trigonal AlGaN2 [P3m1] / PBEsol (remark: without LO-TO splitting) / maximum zone-center phonon frequency (no LO-TO splitting) 700 cm^-1
rhombohedral Hg5SSeTe3 [R3m] / LDA (remark: without LO-TO splitting) / maximum zone-center phonon frequency (no LO-TO splitting) 253 cm^-1
rhombohedral Bi3SbSe3Te3 [R3m] / GFN1-xTB (tight binding) (remark: without LO-TO splitting) / maximum zone-center phonon frequency (no LO-TO splitting) 229 cm^-1
In3AlPAs3 [R3m], +3% uniaxial strain along [1-100] / r²SCAN (remark: without LO-TO splitting) / maximum zone-center phonon frequency (no LO-TO splitting) 361 cm^-1
wurtzite CdTe [P63mc], +1% biaxial strain in the (11-20) plane / HSE06 (remark: without LO-TO splitting) / maximum zone-center phonon frequency (no LO-TO splitting) 137 cm^-1; vs observed: unstrained CdTe (F-43m): highest zone-centre phonon = 141 cm⁻¹ (Raman scattering)
orthorhombic NiCu2Y6Mg3 [Cmmm], (010)-plane biaxial strain: -0.5% / r²SCAN (remark: without LO-TO splitting) / maximum zone-center phonon frequency (no LO-TO splitting) 225 cm^-1
monoclinic HgZn2CdSeTe3 [Cm] / PET-OMAD-S+D3(BJ) (machine-learned potential) (remark: without LO-TO splitting) / maximum zone-center phonon frequency (no LO-TO splitting) 204 cm^-1
trigonal Cs2TeO3 [P321] / r²SCAN (remark: without LO-TO splitting) / maximum zone-center phonon frequency (no LO-TO splitting) 764 cm^-1
tetragonal NiPdGe [P4/nmm], (110)-plane biaxial strain: -1.5% / PET-OMAD-S (machine-learned potential) (remark: without LO-TO splitting) / maximum zone-center phonon frequency (no LO-TO splitting) 311 cm^-1
CsKAl2Pb2 [P4mm] / HSE06 (remark: without LO-TO splitting) / maximum zone-center phonon frequency (no LO-TO splitting) 250 cm^-1
trigonal RhCaO6I [P312] / MACE-MPA-0+D3(BJ) (machine-learned potential) (remark: without LO-TO splitting) / maximum zone-center phonon frequency (no LO-TO splitting) 604 cm^-1
tetragonal AuAgIr2Lu4C2 [I4/mmm] / MACE-MPA-0 (machine-learned potential) (remark: without LO-TO splitting) / maximum zone-center phonon frequency (no LO-TO splitting) 905 cm^-1
orthorhombic Pt2Nb [Immm], [010] axis strained uniaxially by +2% / PBEsol (remark: without LO-TO splitting) / maximum zone-center phonon frequency (no LO-TO splitting) 193 cm^-1
orthorhombic InPdTi [Cmcm] / PBEsol (remark: without LO-TO splitting) / maximum zone-center phonon frequency (no LO-TO splitting) 243 cm^-1
TaTi2Ru3 [P4/mmm] / r²SCAN (remark: without LO-TO splitting) / maximum zone-center phonon frequency (no LO-TO splitting) 312 cm^-1
rhombohedral BiCd2YO6 [R3] / r²SCAN (remark: without LO-TO splitting) / maximum zone-center phonon frequency (no LO-TO splitting) 634 cm^-1